At the r2SCAN meta-GGA level, Al₈AsPS₄ (space group Amm2) shows a V/N of 20 A^3/atom.
According to GGA-PBEsol, C₂N₂TaTi₃ (space group R3̄m) has a V/N of 10 A^3/atom.
According to r2SCAN meta-GGA, AlCu₂InO₄ (space group P2/m) (biaxially strained by -1% in the (100) plane) has a V/N of 12 A^3/atom.
At the r2SCAN+D3(BJ) level, AlGa₄InN₆ (space group P3) (ε_[0001] = -1.5%, uniaxial) shows a V/N of 12 A^3/atom.
In the lab, C22H12S4 (P-1) shows a volume of 10.92 Å³/atom (93 K, diffraction). At the r2SCAN+D3(BJ) level, C₂₂H₁₂S₄ (space group P1̄) (remark: doubtful: the cell isn't fully relaxed) shows a V/N of 11 A^3/atom.
According to BEEF-vdW, Cl₆LiOs (space group R3̄) has a V/N of 25 A^3/atom.
At the PET-MAD-S 1.6+D3(BJ) (machine-learned potential) level, FOP (space group P2₁) shows a V/N of 15 A^3/atom.
According to GGA-PBEsol, CaIr2In7 (space group I4/mmm) has a V/N of 22 A^3/atom.